MACE-MPA-0 (machine-learned potential) run on rhombohedral Mg2Ga (#155) finished: volume = 20.7 Å³/atom; vs experimental value: Mg2Ga (P-62c): volume = 20.15 Å³/atom (diffraction)